Simulation summary

[MACE-MPA-0 (machine-learned potential)] cubic BaO3Pb (space group #221): shear modulus (VRH average) = 54.33 GPa, isotropic Young's modulus in the Voigt–Reuss–Hill (VRH) scheme = 137.4 GPa, elastic stiffness constant C11 = 188.6 GPa, elastic stiffness constant C12 = 51.30 GPa, elastic stiffness constant C44 = 46.44 GPa, Poisson's ratio ν_H in the Hill approximation = 0.264
[hybrid DFT (HSE06)] BrOSb, 2D sheet, constrained to the VOBr lattice: ionization potential (IP) = 6.73 eV
[PBE+D3(BJ)] Hf3S4Se2 (space group #164), +2% biaxial strain parallel to (0001), zero out-of-plane strain: mean distance to the closest neighbouring atom = 2.596 Å, shortest center-to-vertex distance in the Se coordination polyhedron = 2.666 Å, maximum distance from Se to its first-shell neighbors = 2.666 Å
[HSE06@PBE] Pb2SSe, sheet, -2% uniaxial strain in its plane, at right angles to a shortest lattice vector (remark: doubtful): electron affinity (EA) = 2.96 eV
[DFT (r2SCAN)] Cd2HgSTe2 (space group #44): maximum distance from Te to its first-shell neighbors = 2.822 Å
[DFT (PBE)] Ge2NiPt (space group #26), +1.2% (001) biaxial strain: atomic volume = 15.5 Å^3/atom
[EAM (force field)] tetrataenite (FeNi): atomic volume = 10.3 Å^3/atom [observed: volume = 11.49 Å³/atom (diffraction)]
[DFT-LDA] AlCl4Cu (space group #65) (remark: doubtful): m_h* (harmonic average over directions) = 1.719 m₀
[DFT (PBEsol)] In2O5Sn (space group #62): calculated minimum vertical band gap = 0.990 eV
[DFT (r2SCAN)] Pb2STe (space group #129), at p = 4.5 GPa: cell parameter a = 4.334 Å, c = 12.18 Å, theoretical density = 8.335 g cm⁻³, mean distance to the closest neighbouring atom = 2.929 Å, shortest center-to-vertex distance in the S coordination polyhedron = 2.876 Å, maximum distance from S to its first-shell neighbors = 3.064 Å
[DFT (PBE)] In2Pt (space group #225): lowest ω_opt(Γ) (< 0 if imaginary) = 126.5 cm^-1
[DFT (PBE)] Ge2Nd2Ni3 (space group #51): cell parameter a = 9.313 Å, b-axis length = 4.041 Å, c = 6.872 Å
[DFT (r2SCAN)] Mo3NbS7Se (space group #156): density of electronic states g(E) within roughly 0.4 eV on either side of the Fermi level = 0.182 states/eV per atom
[WC] CdI2, 2D sheet: average electron effective mass = 0.48 m₀
[DFT (PBEsol)] AuMn2NiSb2 (space group #160), at p = 6 GPa: cell parameter a = 4.205 Å, c = 21.02 Å, theoretical density = 9.425 g cm⁻³, mean distance to the closest neighbouring atom = 2.506 Å, shortest center-to-vertex distance in the Mn coordination polyhedron = 2.431 Å, maximum distance from Mn to its first-shell neighbors = 2.932 Å
[hybrid DFT (HSE06)] CdMgSTe (space group #156), +3% biaxial strain parallel to (0001), zero out-of-plane strain: calculated VBM–CBM gap = 1.48 eV